Within DFT (PBE), ordered In0.5Ga0.5As in P1, #1 is found to have a formation enthalpy of -0.3 eV atom⁻¹. Within MACE-MPA-0 (machine-learned potential), Si2C3 in Imma (at 3 GPa) (remark: doubtful: it relaxed to a cell whose proportions differ from the given one's by over 8%) is found to have a cell volume per atom of 9 Å³/atom. ordered Mg0.5Zn0.5O in P-6m2, #187 (+1.6% uniaxial strain along [0001]) was studied in GW (G₀W₀@PBEsol), where its computed lowest direct band-gap energy E_dir equals 3.749 eV. As measured, Mg0.5Zn0.5O (alloy, P63mc) has a band gap of 4.5 eV (film). Within vdW-DF-cx, ZnTa3 in Pmm2, #25 is found to have a formation enthalpy of 0.1 eV atom⁻¹. Within DFT (PBE), YSc3O6 in R3 (+1.6% uniaxial strain along [0001]) is found to have a computed lowest direct band-gap energy E_dir of 4.337 eV. Within PW91, SnSi2S6 in C2, #5 is found to have a CBM effective mass of 0.49 m_e. Within DFT (PBEsol), SrSc2TiO6 in R32 (remark: doubtful) is found to have a directionally averaged hole effective mass (harmonic mean) of 1.554 m_e. Within PET-MAD-S 1.6 (machine-learned potential), Al2NP in R3m, #160 (-1.5% biaxial strain in the (0001) plane) is found to have a strain energy per atom of 4.933 meV/atom and an average in-plane normal stress (+ tensile, − compressive) of -3.595 GPa. Within DFT (PBE), TaNbN in Cm is found to have a density of states within about 0.2 eV of the Fermi energy of 0.383 states/eV per atom. Within r2SCAN meta-GGA, C15 CaAl2 in Fd-3m is found to have a K0 of 60 GPa. In the lab, it shows a bulk modulus of 47 GPa. Within DFT (PBE), Mo3WS4Se4 in Pm, #6 (-2% biaxial strain in the (001) plane) is found to have a directionally averaged hole effective mass (harmonic mean) of 1.064 m_e. ZnSiN2 (zinc silicon nitride) in P3m1, #156 was studied in PET-OMat-S (machine-learned potential), where its VRH shear modulus G equals 89.21 GPa, its E_Hill equals 226.0 GPa, its stiffness matrix element C11 equals 290.2 GPa, its stiffness matrix element C12 equals 111.4 GPa, its stiffness matrix element C13 equals 75.88 GPa and its stiffness matrix element C33 equals 348.3 GPa.